First-principles data

With SCAN, we obtain for zinc-blende BP (F-43m) a theoretical band gap of 1.53 eV. Measurements on it find a band gap of 2.0 eV (adamantine, 300 K).
Calculations on cubic perovskite KMnF3 (Pm-3m, no. 221) with BLYP yield a formation energy per atom of -2.70 eV per atom.
With B3LYP, we obtain for B1 RbCl an electronic contribution to the dielectric constant of 2.16. Experimentally, RbCl (Fm-3m) has an electronic permittivity of 2.18 (298 K).
With DFT-PBEsol, we obtain for rhombohedral Ni3S2 (R32, no. 155) a mean atomic volume of 12.8 Å³ per atom. When Ni3S2 (R32) is measured, the volume is 13.50 Å³/atom (diffraction).
Calculations on demicheleite-(I) (BiSI) with r2SCAN+D4 yield a theoretical smallest valence-to-conduction band separation at the same k-point of 2.14 eV. Experiment gives it a smallest direct gap of 1.63 eV (room-temperature photoluminescence peak).
With PBE0, we obtain for hexagonal In2BP3O12 (P63/m, no. 176) (structure relaxed at the r²SCAN level) a theoretical band gap of 6.82 eV.
Calculations on rock-salt ScN (Fm-3m) with DFT (r2SCAN) yield a cohesion energy of 6.59 eV per atom. In the lab, it shows a cohesive energy of 6.7 eV per atom (rock-salt).
Calculations on Tl2CeP2S7 (P21/c) with DFT (r2SCAN) yield a lattice parameter a of 9.557 Å, a unit cell dimension b of 6.769 Å, a unit-cell parameter c of 20.687 Å and an angle β between lattice vectors a and c of 108.88 degrees.
Calculations on CdI2-type GeI2 (P-3m1, no. 164) with r2SCAN, corrected for spin-orbit coupling yield a theoretical band gap of 2.13 eV. Measurements on it find a band gap of 2.59 eV (optical measurement).
With HSEsol, we obtain for Tl4Nb2S11 (P-1) a mean atomic volume of 25.6 Å³ per atom. As measured, it has a volume of 25.44 Å³/atom (diffraction).
Calculations on gamma-Si3N4 (Fd-3m) with PBE+D3 yield a formation energy per atom of -1.10 eV per atom. Experimentally, Si3N4 (Fd-3m) has a formation enthalpy of -776 kJ/mol, or -1.149 eV/atom (powder, oxide melt drop solution calorimetry).
Calculations on skutterudite CoAs3 with r2SCAN+D4 yield a mean atomic volume of 17.0 Å³ per atom. Experimentally, CoAs3 (Im-3) has a volume of 17.20 Å³/atom (diffraction).
Calculations on hexagonal Yb2Ni12P7 (P-6, no. 174) with BLYP yield a m_spin(Ni) of 0.00 μ_B.
Calculations on matlockite-type BaClF with DFT (r2SCAN) yield a compression modulus of 46 GPa. Experimentally, it has a bulk modulus of 45 GPa (powder, high-pressure X-ray diffraction).
Calculations on B2 LuIr (Pm-3m, no. 221) with DFT-PBE yield a lattice parameter a of 3.360 Å. Measurements on it find a = 3.33 Å (CsCl type).
Calculations on rhombohedral BiSbTeSe2 (R3m, no. 160) with revPBE+D3 (remark: of the electrons alone, at long wavelengths) yield a refr. index of 5.82 and an optical birefringence of 0.783.
Calculations on cubic Sr(NO3)2 (Pa-3, no. 205) with SCAN yield a formation energy per atom of -1.18 eV per atom. As measured, it has a formation enthalpy of -975.9 kJ/mol, or -1.124 eV/atom (298 K).
With rev-vdW-DF2, we obtain for B1 GdAs a formation energy per atom of -1.58 eV per atom. In experiments on it, the formation enthalpy is -74.4 kcal/mol (NaCl structure).
With AM05, we obtain for α-CsCl (Pm-3m, no. 221) a compression modulus of 14 GPa. Experiment gives CsCl (Pm-3m) a bulk modulus of 17.3 GPa (CsCl structure, 300 K).
Calculations on lawrencite (FeCl2) (R-3m) with vdW-DF-cx yield a m_spin(Fe) of 3.41 μ_B. As measured, it has an ordered moment of 4.4 μB (hexagonal, for Fe, neutron diffraction).
Calculations on Ba3Cr2O8 (R-3m) with DFT-PBE yield a lattice parameter a of 5.804 Å and a unit-cell parameter c of 21.484 Å. In the lab, it shows a = 5.757, c = 21.388 Å (diffraction).
Calculations on CaIrO3 (Cmcm) with revPBE+D3 yield a formation energy per atom of -1.66 eV per atom.
Calculations on CdI2-type MgI2 with DFT-PBEsol yield a formation energy per atom of -1.07 eV per atom. As measured, MgI2 (P-3m1) has a formation enthalpy of -84.8 kcal/mol.
Calculations on orthorhombic BaNiF4 (Cmc21, no. 36) with RPBE (remark: of the electrons alone, at long wavelengths) yield a refr. index of 1.68 and an optical birefringence of 0.172.
With r2SCAN+D4, we obtain for perovskite MgNi3C a m_spin(Ni) of 0.16 μ_B.
With DFT-PBEsol, we obtain for MoI2 (Cmce) a m_spin(Mo) of 0.00 μ_B.
With DFT-PBE, we obtain for orthorhombic CrAs a C33 of 156 GPa, a C44 of 51.1 GPa and a C66 of 111 GPa.
Calculations on chalcopyrite MgSiP2 (structure relaxed at the r²SCAN level) with G0W0@HSE06 yield a theoretical smallest valence-to-conduction band separation at the same k-point of 2.49 eV. In experiments on it, the band gap is 2.34 eV (chalcopyrite, UV-vis-NIR transmittance).
With r2SCAN+D3, we obtain for hcp Sc a C33 of 129 GPa, a C44 of 36.5 GPa and a C66 of 33.7 GPa. As measured, Sc (P63/mmc) has a C33 of 107 GPa (single crystal), a C44 of 27.7 GPa (hcp, single crystal, 298 K) and a C66 of 29.8 GPa (hcp, 300 K).
With DFT-PBE, we obtain for cochromite (CoCr2O4) an electronic contribution to the dielectric constant of 10.9.
Calculations on ErFeO3 (Pnma) with HSE06+D3 yield an electronic contribution to the dielectric constant of 4.96.
Calculations on UO2 (Fm-3m) with HSEsol yield a lattice parameter a of 5.418 Å. Experiment gives it a = 5.47 Å (cubic).